Simulation summary

According to PBEsol, Cs2LiSbBr6 in P4/mmm has a volume of 34.4 Å³ per atom.

According to PBEsol, RuIrCo in P3m1 has a volume of 12.8 Å³ per atom.

At the rSCAN level, SnSi5 in Cmc2_1 shows a volume of 23.7 Å³ per atom.

At the SevenNet-l3i5 (machine-learned potential) level, SrGa2In2 in Imm2 ((010) in-plane biaxial strain of -1.6%) shows a volume of 25.7 Å³ per atom.

According to PBEsol, AuCuMg2Si2 in F222 has a volume of 16.2 Å³ per atom.

According to LDA, Zn3PAs in Cmme (at p = 16 GPa) has a volume of 15.9 Å³ per atom.

At the PBEsol level, ordered Ta0.5Nb0.5B in Cc shows a volume of 11.1 Å³ per atom.

According to CHGNet 0.3.0 (machine-learned potential), Pb2HfSnO6 in P4/mmm has a volume of 14.2 Å³ per atom.

At the CHGNet 0.3.0 (machine-learned potential) level, kesterite-type MgCu2SnS4 shows a volume of 21.0 Å³ per atom.

According to r²SCAN, θ-tantalum(III) nitride ((0001) in-plane biaxial strain of +2.4%) has a volume of 11.2 Å³ per atom. Experimentally, unstrained TaN (P-6m2) has a volume of 10.78 Å³/atom (diffraction).

According to LAK, blue gold (AuIn2) has a volume of 25.4 Å³ per atom. In experiments on it, the volume is 22.91 Å³/atom (diffraction).

At the PBEsol level, CoNiGeSi in P21 shows a volume of 11.6 Å³ per atom.

According to PET-OMat-S (machine-learned potential), LaYRu6Si4 in Pmmm has a volume of 16.5 Å³ per atom.

According to PET-OMat-S (machine-learned potential), ordered SrZr0.5Ti0.5O3 in P4/mmm (at p = 12 GPa) has a volume of 12.5 Å³ per atom.

According to PBE+D3(BJ), delta-gallium monoselenide has a volume of 24.6 Å³ per atom. In experiments on it, the volume is 24.41 Å³/atom (diffraction).

At the r2SCAN+D3(BJ) level, K4CdAsP in R3m shows a volume of 36.2 Å³ per atom.

According to PBEsol, Pb3SnTi2O9 in Cmmm has a volume of 12.6 Å³ per atom.

According to SevenNet-l3i5 (machine-learned potential), ZrTiSiGe in Pm has a volume of 17.1 Å³ per atom.

According to PBEsol, ordered SnS1.5Te0.5 in C2 (at p = 1.5 GPa) has a volume of 27.3 Å³ per atom.

According to r²SCAN, NiSi2 in I4/mcm has a volume of 12.2 Å³ per atom. When NiSi2 (Fm-3m) is measured, the volume is 13.17 Å³/atom (diffraction).

According to PET-OMat-S (machine-learned potential), silver(I) orthoborate (Ag3BO3) in R32 (ε_[0001] = +1.2%, uniaxial) has a volume of 14.0 Å³ per atom. Measurements on unstrained Ag3BO3 (R32) find a volume of 13.59 Å³/atom (diffraction).

At the PBEsol level, rock-salt TiN in Fm-3m (+3% biaxial strain in the (110) plane) shows a volume of 9.7 Å³ per atom. When unstrained TiN (Fm-3m) is measured, the volume is 9.49 Å³/atom (diffraction).

At the SevenNet-0 (machine-learned potential) level, PbTi2ZrO6 in R32 shows a volume of 12.0 Å³ per atom.

At the PBE level, RuNi in Pm-3m shows a volume of 12.4 Å³ per atom.

At the r2SCAN+D3(BJ) level, GaScO3 in Cm shows a volume of 11.6 Å³ per atom.

According to PBE, cotunnite (PbCl2) in Pnma has a volume of 28.1 Å³ per atom. In experiments on it, the volume is 25.91 Å³/atom (diffraction).

According to PBE, m-hafnium(IV) oxide ((010) in-plane biaxial strain of -4.5%) has a volume of 11.1 Å³ per atom. As measured, unstrained HfO2 (P21/c) has a volume of 11.53 Å³/atom (diffraction).

At the CHGNet 0.3.0 (machine-learned potential) level, zinc telluride (ZnTe) shows a volume of 29.7 Å³ per atom. Measurements on ZnTe (F-43m) find a volume of 28.22 Å³/atom (diffraction).

At the rev-vdW-DF2 level, Al2B3N5 in Fmm2 shows a volume of 10.4 Å³ per atom.

At the PBEsol level, β-tridymite SiO2 in P63/mmc (+2% biaxial strain in the (0001) plane) shows a volume of 17.6 Å³ per atom. Experiment gives unstrained SiO2 (P63/mmc) a volume of 15.23 Å³/atom (diffraction).

At the LDA level, GeBi2Sb2Se7 in P-3m1 shows a volume of 25.2 Å³ per atom.

According to revPBE, Li2SbNbO6 in R3 has a volume of 11.2 Å³ per atom.